formula, space group, system, method, remark, volume [Å³ per atom], experimental value
ZrGeO4, Cmmm, -, AM05, -, 11.3, ZrGeO4 (I41/a): volume = 10.41 Å³/atom (diffraction)
Bi3 Tl5, "I4/mcm, no. 140", +1.5% strain applied along the [100] axis, LDA, -, 29.2, -
Co1 Fe1 Pt2, "P4/mmm, no. 123", -, PBEsol, -, 13.2, -
Li1 S6 Ti3, "P-3m1, no. 164", -, GFN1-xTB (tight binding), doubtful: it relaxed to a cell whose proportions differ from the given one's by over 8%, 16.0, -
rocksalt MgTe, -, -2% strain applied along the [111] axis, PET-OMAD-S+D3(BJ) (machine-learned potential), -, 24.3, unstrained MgTe (P63mc): volume = 33.00 Å³/atom (diffraction)
Ge1 Mn2 O6 Zr1, "R3, no. 146", -, rigid-ion Morse (force field), -, 11.2, -
Ge2 Ni1 Pt1, "Pmn21, no. 31", +1% strain applied along the [001] axis, PET-OMat-S (machine-learned potential), -, 15.5, -
Al1 Cu2 Ga1 O4, "P-3m1, no. 164", (0001) in-plane biaxial strain of +3%, PBE, -, 11.3, -
KTi2TaO6, P4mm, -, RPBE, not the ground state, 15.1, -
alpha-quartz SiO2, P3221, at 6 GPa, PBE, -, 11.7, "SiO2 (P3221) at ambient pressure: volume = 12.58 Å³/atom (298 K, diffraction)"
TiTa4NbC6, Cm, -, PET-OMAD-S (machine-learned potential), -, 10.8, -
ordered Ga0.75Al0.25N, "Pm, no. 6", (001) in-plane biaxial strain of -2.25%, PBEsol, -, 10.8, -
Cu1 O2 Sn1, "P4/nmm, no. 129", -, LDA, -, 15.3, -
Sn2Si3CGe4, Imm2, -1% biaxial strain in the (001) plane, r2SCAN, -, 21.1, -
Cu1 Ga1 S2, "P3m1, no. 156", (0001) in-plane biaxial strain of -2%, PBE+D3, -, 18.6, unstrained Cu1 Ga1 S2 (I-42d): volume = 18.75 Å³/atom (diffraction)
HgV2P4O14, P-1, -, SevenNet-l3i5 (machine-learned potential), -, 13.1, volume = 12.29 Å³/atom (diffraction)
Fe1 Mn1 Ni1, "I4mm, no. 107", +0.75% strain applied along the [001] axis, MEAM (force field), not the ground state, 11.8, -
Co4 Fe2 Sb1 Si1, "R-3m, no. 166", -, PBE, -, 12.2, -
Cd2 Mg3 S3 Se3 Zn1, "Cm, no. 8", +1.5% strain applied along the [010] axis, PBE, -, 25.3, -
Al2 Ni3, "P4/mmm, no. 123", -, PBEsol, -, 11.4, -
TaSi2C3, P3m1, -, PBEsol, -, 11.6, -
β-BaCu2S2, -, +2% strain applied along the [100] axis, r2SCAN, -, 19.3, unstrained BaCu2S2 (Pnma): volume = 19.51 Å³/atom (diffraction)
Bi2 Te3, "R-3m, no. 166", (0001) in-plane biaxial strain of +2%, r2SCAN+rVV10, -, 35.7, unstrained Bi2 Te3 (R-3m): volume = 33.95 Å³/atom (diffraction)
hexagonal InN, -, -, PBEsol, -, 15.5, volume = 15.39 Å³/atom (diffraction)
Ni1 Pt1 V1, "Imm2, no. 44", -, PBEsol, -, 12.6, -
Al, Fm-3m, at 16 GPa, EAM (force field), -, 14.1, Al (Fm-3m) at ambient pressure: volume = 16.41 Å³/atom (diffraction)
Sn, Pm-3m, -, PBE, -, 29.3, "Sn (I41/amd): volume = 27.06 Å³/atom (298 K, diffraction)"
wurtzite CuCl, -, -0.8% strain applied along the [1-100] axis, revPBE, -, 21.6, unstrained CuCl (P63mc): volume = 21.25 Å³/atom (diffraction)
Cu2 Ga1 Ir1, "Fm-3m, no. 225", at 5 gigapascals, PBEsol, -, 12.6, -
Cu2 Ga1 In1 S4, "I-4, no. 82", -, LDA, -, 19.1, -
As1 B2 Sb1, "Pmm2, no. 25", -, SevenNet-0+D3(BJ) (machine-learned potential), -, 15.8, -
Ge3 N16 Si6 Sn3, "P1, no. 1", -, r2SCAN, -, 12.3, -